Calculated properties

Zr4Mo2BN (P-3m1) | DFT-PBE | density: 7.336 g/cm³ | mean distance to the nearest neighbour: 2.477 Å | lattice constant a: 3.246 Å | lattice constant c: 14.43 Å | mean distance from the B site to its 6 nearest neighbours: 2.390 Å
vacancy-ordered double perovskite Cs2SnCl6 (Fm-3m), under biaxial strain of -3% in the (001) plane, other dimensions fixed | rSCAN | calculated smallest direct gap: 2.942 eV [lab value: unstrained Cs2SnCl6 (vacancy-ordered double perovskite, Fm-3m): band gap = 3.9 eV]
InGaAl2P4 (R3m) | GFN1-xTB (tight binding) (remark: without LO-TO splitting) | highest zone-center phonon frequency: 407 cm⁻¹
MgTiO3 (I4/mcm) | mBJ | calculated band gap: 3.2 eV [lab value: MgTiO3 (R-3): band gap = 3.7 eV (298 K)]
PbCdS2 (P4/mmm), at 1.5 GPa | DFT (r2SCAN) | density of states within about 0.2 eV of the Fermi level: 0.099 states/eV per atom
BaPbZr2O6 (Pmm2), under biaxial strain of +3% in the (001) plane, other dimensions fixed | LAK (remark: doubtful) | mean electron effective mass: 1.04 electron masses
4H-Cu | PET-OMat-S (machine-learned potential) | lowest optical phonon at the zone centre (negative if imaginary): 75.87 cm⁻¹
MgS (P63mc) | DFT-PBE | mean electron effective mass: 0.26 electron masses
B1 ScN, under biaxial strain of +2.4% in the (001) plane, other dimensions fixed | PET-MAD-S 1.6 (machine-learned potential) (remark: without LO-TO splitting) | highest zone-center phonon frequency: 367 cm⁻¹ [lab value: ScN (Fm-3m): highest zone-centre phonon = 340.7 cm⁻¹ (film, spectroscopic ellipsometry)]
In5AlP6 (Cm), uniaxial [001] strain of -1.5% | DFT (r2SCAN) | longest distance from Al to its first shell of neighbours: 2.425 Å | mean transverse strain: 0.530 %
LiVW2O9 (P-3m1) | PBE+U | formation energy: -2.2 eV per atom
FeNi5 (P-3m1), at 8 GPa | WC | net magnetic moment: 1.0 μB per atom
Sn (Ia-3) | DFT-PBE (remark: doubtful) | density of states within about 0.2 eV of the Fermi level: 0.318 states/eV per atom
BiSb3Se4Te2 (R3m) | PBE+D3(BJ) (remark: doubtful: the gap is so narrow that the bands may be inverted) | mean electron effective mass: 0.15 electron masses
Nb2TaVO8 (Cmm2) | DFT-PBE (remark: not the ground state; doubtful: it includes the strain energy of another functional's geometry) | formation energy: -2.5 eV per atom
PtCo3GeSi3 (Pm) | DFT-PBE | lattice constant a: 5.297 Å | lattice constant b: 3.257 Å | lattice constant c: 6.028 Å | density: 8.443 g/cm³ | mean distance to the nearest neighbour: 2.315 Å | β of the conventional cell: 90.30 °
Ge2SSe (R-3m) | PET-MAD-S 1.6 (machine-learned potential) | lowest optical phonon at the zone centre (negative if imaginary): -127.3 cm⁻¹
beta-GaS | PET-OMAD-S+D3(BJ) (machine-learned potential) | volume: 20 Å³ per atom [lab value: volume = 21.57 Å³/atom (diffraction)]
BAl2P2As (Imm2) | DFT-PBE | formation energy: -0.4 eV per atom
Sc2InGaN4 (Cmmm) | PET-OMat-S (machine-learned potential) | volume: 12 Å³ per atom
ZrGe2O6 (C222) | DFT-PBEsol | mean electron effective mass: 0.90 electron masses
δ-NbN | DFT (r2SCAN) (remark: doubtful) | density of states within about 0.2 eV of the Fermi level: 0.432 states/eV per atom
TiTaW2Mo4 (R-3m), (0001) biaxial strain, ε = -0.5% | EAM (force field) | energy relative to the unstrained cell: 1.105 meV/atom | mean in-plane stress, positive in tension: -2.158 GPa
Pb2BiTaO6 (Fm-3m) | DFT (LDA) | mean electron effective mass: 0.32 electron masses
RbPb2PBr2 (P-6m2) | RPBE | hole mass (harmonic mean over directions): 0.534 m_e | shear modulus (Hill average): 12.01 GPa | Young's modulus (Hill average): 30.99 GPa | elastic constant C11: 35.29 GPa | elastic constant C12: 18.65 GPa
2H-SiC (P63mc) | PBE+D3(BJ) | volume: 10 Å³ per atom [lab value: volume = 10.34 Å³/atom (diffraction)]
rutile HfO2 | hybrid DFT (HSE06) | calculated smallest direct gap: 5.632 eV [lab value: HfO2 (phase not stated): smallest direct gap = 5.9 eV]
TeO3 (R-3c) | DFT-PBEsol | volume: 12 Å³ per atom [lab value: volume = 11.27 Å³/atom (diffraction)]
CsCl-type CsAu (Pm-3m) | DFT-PBE | hole mass (harmonic mean over directions): 0.232 m_e
PtGe4STe4 (Cm) | DFT (LDA) (remark: doubtful: it includes the strain energy of another functional's geometry) | formation energy: 0.0 eV per atom
Cu2InGaO4 (P-3m1) | WC | calculated band gap: 0.4 eV
CdSnHg2S4 (Pmmm) | DFT (r2SCAN) | density of states within about 0.2 eV of the Fermi level: 0.172 states/eV per atom